Simulation summary

Crystal; Space group; System; Functional; Volume [A^3/atom]; measured
MnCoSn4; P4/mcc; -; r2SCAN; 20; -
Ge1 Nb1 O4; I41md; -; r2SCAN; 11; -
ZrW; P321; -; r2SCAN; 20; -
Fe1 In1 Ir1 S5; P-1; -; r²SCAN+rVV10; 18; -
Ga2 Mo3 N6; Cmcm; -; r2SCAN; 11; -
Ag1 K2 Sb1; Cmcm; -; r2SCAN; 34; Ag1 K2 Sb1 (C2221): volume = 33.97 Å³/atom (diffraction)
Ru3 Si1; Pmma; -; r2SCAN; 13; -
O6 Sn1 Zr2; P21/c; -; r²SCAN+rVV10; 12; -
Cu1 F6 Ni1; P-1; -; r²SCAN+U; 11; -
Co2NiAl4; P4/mmm; -; r2SCAN; 13; -
MoSn3As6; P-1; -; r²SCAN+rVV10; 22; -
In1 O4 Ru1; Pbcn; -; r2SCAN; 12; -
Co1 Mn3 Sc2; P63/mmc; -; PBEsol; 13; -
Ga1 Hf1 N1; Cccm; non-spin-polarized; r2SCAN; 14; -
YScTe3; P2/m; -; r²SCAN+rVV10; 32; -
Co1 Ru3; P-3m1; -; r2SCAN; 13; -